| compound | symmetry | case | theory | remark | result | lab value |
|---|---|---|---|---|---|---|
| PbZnS2 | No. 156 | - | LDA | - | calculated direct band gap 1.261 eV | - |
| In2GaAs3 | No. 156 | (0001) plane strained biaxially by +3% | PET-OMat-S+D3(BJ) (machine-learned potential) | without LO-TO splitting | maximum zone-center phonon frequency (no LO-TO splitting) 239 cm⁻¹ | - |
| Pt3Pd4NiSi8 | No. 6 | pressure: 9 GPa | LDA | - | largest Ni–ligand distance in the first coordination shell 2.428 Å; relative volume variation -4.160 % | - |
| Ge2SeTe | No. 166 | pressure: 0.5 GPa | B3LYP | - | calculated band gap 1.10 eV | - |
| Sn2S3Te | No. 156 | - | r²SCAN | - | electronic DOS in a window of about ±0.2 eV centered on the Fermi energy 0.218 states/eV per atom | - |
| Co | No. 227 | - | PET-OMat-S (machine-learned potential) | - | volume per atom 11.4 Å3/atom | Co (Fm-3m): volume = 11.13 Å³/atom (diffraction) |
| tetragonal SrZrO3 | - | - | optB86b-vdW | - | calculated band gap 3.66 eV | - |
| MgCdZn2S4 | No. 156 | -0.75% uniaxial deformation along [11-20] | PBE | - | electron band mass 0.18 m₀ | - |